DFT results

rhombohedral GaAl3O6 [R3, rhombohedral] was studied in PBE0@PBE, where its calculated smallest direct gap equals 7.423 eV. Measurements on GaAl3O6 (alloy, R-3c) find a band gap of 7.88 eV (film, XPS energy-loss onset).

Within PBE+D3(BJ), hexagonal NbBiC2 [P63mc, hexagonal] (remark: doubtful) is found to have a harmonic average of the effective mass of holes over crystal directions of 0.356 m_e.

Within DFT (PBE), tetragonal Al3YLa2O9 [P4/mmm, tetragonal] (biaxial ε∥ = +0.75%, (001) plane) (remark: doubtful) is found to have a harmonic average of the effective mass of holes over crystal directions of 0.936 m_e.

Within DFT-LDA, InScPI [P4mm] is found to have a ΔHf of -0.72 eV/atom.

zinc-blende BiIn was studied in MACE-MPA-0 (machine-learned potential), where its Voigt–Reuss–Hill shear modulus equals 12.50 GPa, its Hill-averaged Young's modulus equals 33.31 GPa, its ΔE (vs. P4/nmm phase) equals 35.95 meV atom⁻¹, its VRH Poisson's ratio equals 0.333, its longitudinal sound speed in the polycrystalline material equals 2.697 km/s and its vt (polycrystal) equals 1.350 km/s.

InScN2 [P3m1] was studied in LAK, where its volume per atom equals 15.5 Å^3/atom.

Within PET-OMat-S (machine-learned potential), trigonal Al2GaScN4 [P3m1, trigonal] (biaxial ε∥ = -0.5%, (0001) plane) is found to have a strain energy of 0.636 meV atom⁻¹ and a mean in-plane stress (negative in compression) of -1.722 GPa.

tetragonal RuCoSi2 [P4mm, tetragonal] was studied in DFT (PBE) (remark: doubtful: it includes the strain energy of another functional's geometry), where its ΔHf equals -0.42 eV/atom.

Within DFT (PBE), a two-dimensional structure of ZrTe2 (both in-plane lattice constants changed by -1.5%) is found to have a density of states N(E) averaged over approximately EF ± 0.2 eV of 0.361 states/eV per atom.

fcc Au was studied in DFT (PBEsol), where its density of states N(E) averaged over approximately EF ± 0.2 eV equals 0.275 states/eV per atom, its mean magnitude of the group velocity on the Fermi surface equals 13.85 10⁵ m/s, its Voigt–Reuss–Hill shear modulus equals 21.92 GPa, its Hill-averaged Young's modulus equals 62.80 GPa, its elastic stiffness c11 equals 165.7 GPa and its elastic stiffness c12 equals 149.9 GPa. Experimentally, it has a shear modulus of 28.5 GPa (fcc), a Young's modulus of 78 GPa (isotropic), a C11 of 192.44 GPa (single crystal, 296.5 K) and a C12 of 163 GPa (fcc, 298 K).

Within PBE+D3(BJ), Ca6O4SeS [P-3m1] is found to have a ΔHf of -2.64 eV/atom.

Within PET-MAD-S 1.6 (machine-learned potential), tetragonal Hf3Ca3Ge2C2 [P-4m2, tetragonal] is found to have a lowest zone-centre optic mode frequency (negative when imaginary) of 48.24 cm^-1.

Suzuki phase MgLi6F8 was studied in PET-MAD-S 1.6 (machine-learned potential), where its volume per atom equals 9.0 Å^3/atom.

Within DFT (r2SCAN), B2AsSb [R3m] is found to have an electron band mass of 0.30 m_e.

Within optB88-vdW, monoclinic Sn2Cu5Ag [Pm, monoclinic] (under biaxial strain of +3% in the (100) plane, other dimensions fixed) is found to have a density of states N(E) averaged over approximately EF ± 0.4 eV of 0.267 states/eV per atom.

monoclinic IrNiSi2 [P21, monoclinic] (P = 12 GPa) was studied in DFT (PBE), where its N(EF) equals 0.330 states/eV per atom.

Within hybrid DFT (HSE06), HfTiO4 [I-4m2] (at 15 GPa) is found to have a calculated E_gap of 3.72 eV. Measurements on HfTiO4 (orthorhombic, Pbcn) find an optical gap of 3.42 eV (nanostructure, nanocrystalline sputtered film, allowed indirect transition, optical transmission).

Within DFT (PBEsol), orthorhombic AlGaO3 [Pmn21, orthorhombic] (remark: doubtful) is found to have a harmonic average of the effective mass of holes over crystal directions of 2.396 m_e.

Within DFT (PBEsol), tetragonal MnSi2 [I4/mcm, tetragonal] is found to have a density of states N(E) averaged over approximately EF ± 0.2 eV of 0.601 states/eV per atom.

rhombohedral CuLaNCl [R3m, rhombohedral] (P = 3 GPa) was studied in DFT (PBE) (remark: without LO-TO splitting), where its highest optical phonon frequency at Γ equals 659 cm^-1.

Within DFT (PBE), monoclinic NbTiCN [Cm, monoclinic] (biaxial ε∥ = +1.5%, (001) plane) is found to have a density of states N(E) averaged over approximately EF ± 0.4 eV of 0.355 states/eV per atom.

Within DFT (PBE), hexagonal NiCo2Ir [P-6m2, hexagonal] (cell parameters taken from FeCo2Ni) is found to have a density of states N(E) averaged over approximately EF ± 0.2 eV of 1.185 states/eV per atom, a mean magnitude of the group velocity on the Fermi surface of 2.971 10⁵ m/s, a spin polarization near EF of -23.03 % and a maximum site-projected spin moment of 1.592 μ_B.

Within DFT (PBEsol), rhombohedral HfV4CN4 [R3m, rhombohedral] is found to have a volume per atom of 9.1 Å^3/atom.

Within DFT (PBEsol), orthorhombic Al2GaAs3 [Imm2, orthorhombic] (biaxial ε∥ = +1%, (001) plane) is found to have a calculated E_gap of 1.22 eV.